DFT results

## Ge2BiSbTeSe4 (space group Cm), -2.4% biaxial strain in the (100) plane
PBE results
mean atomic volume: 28.6 Å³/atom

## β-tin(IV) nitride (space group No. 176)
SevenNet-l3i5 (machine-learned potential) results
mean atomic volume: 17.4 Å³/atom

## RuCo2Si6 (space group No. 164), +1% isotropic strain within the (11-20) plane
r2SCAN results
mean atomic volume: 13.4 Å³/atom

## half-Heusler TiPtSn
PBE results
mean atomic volume: 20.1 Å³/atom
lab value: volume 19.48 Å³/atom (diffraction)

## α-gallium orthophosphate, uniaxially strained by -1% along [11-20]
PET-OMAD-S (machine-learned potential) results
mean atomic volume: 12.9 Å³/atom
lab value: unstrained GaPO4 (P3121): volume 12.60 Å³/atom (173 K, diffraction)

## B2 CoAl (space group Pm-3m)
PBEsol results
mean atomic volume: 11.3 Å³/atom

## Mg5Zn2O7 (space group No. 139), uniaxially strained by -1.2% along [001]
SevenNet-l3i5 (machine-learned potential) results
mean atomic volume: 9.8 Å³/atom

## ordered Ta1.5Nb0.5CN (space group No. 156), uniaxially strained by +2% along [0001]
PET-OMat-S (machine-learned potential) results
mean atomic volume: 13.8 Å³/atom

## CoPt3Si4 (space group No. 107)
PBE results
mean atomic volume: 14.0 Å³/atom

## ordered AlP0.25As0.5Sb0.25 (space group No. 39)
GFN1-xTB (tight binding) results
mean atomic volume: 22.3 Å³/atom

## ordered Mg0.5Cd0.5S (space group No. 156), P = 4 GPa
WC results
mean atomic volume: 22.4 Å³/atom

## LaRu3Sn2 (space group No. 191)
PET-OMat-S (machine-learned potential) results
mean atomic volume: 20.3 Å³/atom

## TiMo3C4 (space group No. 12), -0.5% isotropic strain within the (001) plane
PET-OMAD-S (machine-learned potential) results
mean atomic volume: 10.0 Å³/atom

## TiNbN2 (space group No. 123), uniaxially strained by +2% along [100]
r2SCAN results
mean atomic volume: 10.2 Å³/atom

## PtNi3Al4 (space group No. 123)
PBEsol results
mean atomic volume: 12.4 Å³/atom

## Hf3Fe6Sn2C (space group No. 164)
PET-OMat-S (machine-learned potential) results
mean atomic volume: 13.9 Å³/atom